{"formula": "ordered Sc0.8Al0.2N", "sg": "No. 71", "xc": "DFT (PBEsol)", "energy of formation [eV per atom]": -1.88}
{"formula": "Co2HfSi2", "sg": "No. 139", "xc": "DFT (PBEsol)", "lattice constant a [Å]": 3.689, "lattice constant c [Å]": 9.522, "density [g/cm³]": 9.035, "mean distance to the nearest neighbour [Å]": 2.342, "shortest distance between two atoms [Å]": 2.214}
{"formula": "SbGaSe2Te", "sg": "C2/m", "xc": "r2SCAN+D3(BJ)", "density of states within about 0.2 eV of the Fermi level [states/eV per atom]": 0.278}
{"formula": "Fe2CoNi", "sg": "Pmmm", "xc": "SevenNet-l3i5 (machine-learned potential)", "volume [Å³ per atom]": 11.4}
{"formula": "In2GaAs2Sb", "sg": "P3m1", "case": "neutral As vacancy (next to 1 Ga and 3 In), 24-atom cell", "xc": "DFT (PBEsol)", "mean outward shift of the defect site's first shell of neighbours [Å]": -0.302, "largest shift of a host atom [Å]": 0.436}
{"formula": "chalcopyrite ZnSnP2", "sg": "I-42d", "case": "(110) surface, 8.0 Å film", "xc": "PET-OMat-S (machine-learned potential)", "surface energy [J/m²]": 0.68}
{"formula": "Ga3As2P(100) surface", "sg": "No. 119", "case": "4.0 Å thin film", "xc": "DFT (LDA)", "remark": "doubtful: it includes the strain energy of another functional's geometry", "surface energy [J/m²]": 0.70}
{"formula": "CuNbO3(11-20) surface", "sg": "No. 167", "case": "7.7 Å thin film", "xc": "DFT (PBE)", "ionization potential [eV]": 5.62}
{"formula": "HgS", "sg": "P63mc", "case": "(10-10) surface, 7.4 Å film", "xc": "DFT (LDA)", "surface energy [J/m²]": 0.43}
{"formula": "ε-Ag3Sn(100) surface", "sg": "No. 59", "case": "9.8 Å thin film", "measured": "bulk Ag3Sn (Pmmn): band gap = 0 eV (a metal, no gap)", "xc": "PBE+D3(BJ)", "calculated band gap [eV]": 0.00}
{"formula": "alpha-SnS", "sg": "Pnma", "case": "(010) surface, 4.0 Å film", "xc": "DFT (PBE)", "mean distance to the nearest neighbour [Å]": 2.560, "distance between the film's outermost nuclei [Å]": 1.823, "shortest distance between two atoms [Å]": 2.560}
{"formula": "ordered WS1.75Te0.25", "sg": "No. 156", "xc": "DFT (PBEsol)", "calculated widest gap near the Fermi level [eV]": 0.298, "calculated gap between filled and empty levels [eV]": 0.298}
{"formula": "wolframite-type ScTaO4", "sg": "No. 13", "case": "Zr_Sc, sublattice concentration 1/4", "xc": "DFT (PBEsol)", "remark": "doubtful: the moment doesn't fit the electron count, so bands are partly filled on this k-mesh", "net spin moment of the cell [μB]": 0.827, "largest spin moment on one atom [μB]": 0.071}
{"formula": "orthorhombic MgSiN2(100) surface", "case": "8.0 Å thin film", "xc": "DFT (PBE)", "electron affinity [eV]": 2.68}
{"formula": "TaZr3Si4", "sg": "No. 6", "xc": "DFT (PBE)", "energy of formation [eV per atom]": -0.81}
{"formula": "WGeSi", "sg": "Cmmm", "case": "(100) surface, 9.3 Å film", "xc": "DFT (PBE)", "surface energy [J/m²]": 1.85}
{"formula": "C49 TiSi2", "sg": "No. 63", "xc": "DFT (r2SCAN)", "density of states within about 0.2 eV of the Fermi level [states/eV per atom]": 0.248}
{"formula": "Hf3S3Te2Se", "case": "2D sheet", "xc": "CHGNet 0.3.0 (machine-learned potential)", "remark": "doubtful: the cell and its end members may not have kept one structure", "energy of mixing from HfSTe and HfSSe as such sheets [meV/atom]": -4.140}
{"formula": "ordered Hg0.5Zn0.5Te(11-20) surface", "sg": "No. 160", "case": "4.4 Å thin film", "xc": "RPBE", "calculated smallest direct gap [eV]": 2.042}
{"formula": "TaHf5CN5", "sg": "No. 156", "case": "W_Ta, sublattice concentration 1/4", "xc": "DFT (PBEsol)", "remark": "doubtful: the cells may differ in a second way, such as a distortion that only some of them made, so their differences needn't come from the stated change", "density of states within about 0.4 eV of the Fermi level [states/eV per atom]": 0.254}
{"formula": "half-Heusler LiCdAs(110) surface", "sg": "No. 216", "case": "8.9 Å thin film", "xc": "DFT (r2SCAN)", "remark": "doubtful: it includes the strain energy of another functional's geometry", "surface energy [J/m²]": 0.57}
{"formula": "VTaNbC3", "sg": "No. 156", "case": "Ti_Nb, sublattice concentration 1/4", "xc": "DFT (LDA)", "remark": "doubtful: it includes the strain energy of another functional's geometry", "substitution energy [eV]": -0.99}
{"formula": "BaPb3", "sg": "R-3m", "measured": "band gap = 0 eV (a metal, no gap)", "xc": "DFT (PBE)", "calculated band gap [eV]": 0.00}
{"formula": "InScNBi(11-20) surface", "sg": "No. 156", "case": "3.6 Å thin film", "xc": "DFT (PBE)", "remark": "doubtful: the cells may differ in a second way, such as a distortion that only some of them made, so their differences needn't come from the stated change", "surface energy [J/m²]": 0.08}
{"formula": "La4N3F3", "sg": "No. 10", "xc": "DFT (PBEsol)", "calculated band gap [eV]": 1.36}
{"formula": "Ru3TiAl2", "sg": "P-3m1", "xc": "DFT (PBEsol)", "density of states within about 0.4 eV of the Fermi level [states/eV per atom]": 0.599, "shear modulus (Hill average) [GPa]": 112.6, "Young's modulus (Hill average) [GPa]": 289.8, "highest zone-centre vibration of the computed cell [cm⁻¹]": 351.9, "Drude plasma energy (mean over directions) [eV]": 4.476, "Drude plasma energy (in the basal plane) [eV]": 4.625}
{"formula": "In6P3As2Sb", "sg": "No. 156", "case": "Sn_As (site 2 of 2), sublattice concentration 1/6", "xc": "DFT (PBEsol)", "remark": "doubtful", "substitution energy [eV]": 1.25}
{"formula": "rucklidgeite (PbBi2Te4)", "sg": "No. 166", "case": "2D sheet, 2 monolayers", "xc": "hybrid DFT (HSE06)", "ionization potential [eV]": 5.30}
{"formula": "SnGe2C3", "sg": "No. 9", "case": "B_C (site 2 of 3), sublattice concentration 1/18", "xc": "SevenNet-l3i5 (machine-learned potential)", "substitution energy [eV]": 0.14}
{"formula": "GaAs", "sg": "No. 156", "measured": "GaAs (zincblende, F-43m): band gap = 1.4 eV", "xc": "hybrid DFT (HSE06)", "calculated widest gap near the Fermi level [eV]": 1.091, "calculated gap between filled and empty levels [eV]": 1.091}
{"formula": "Pt2Si", "sg": "No. 69", "case": "at a (110) biaxial strain of +1.2%", "xc": "DFT (PBEsol)", "lattice constant a [Å]": 5.520, "lattice constant b [Å]": 5.622, "lattice constant c [Å]": 6.022}
{"formula": "M'-YTaO4", "sg": "P2/c", "case": "(010) surface, 16.3 Å film", "xc": "DFT (PBE)", "electron affinity [eV]": 3.52}